Crystal, Space group, Theory, Result, expt.
ordered W0.25Mo0.75Te2, "P-6m2, hexagonal", rVV10, electron effective mass 0.53 electron masses, -
marshite (copper(I) iodide), -, PET-MAD-S 1.6 (machine-learned potential), volume 27.1 Å³ per atom, volume = 29.08 Å³/atom (diffraction)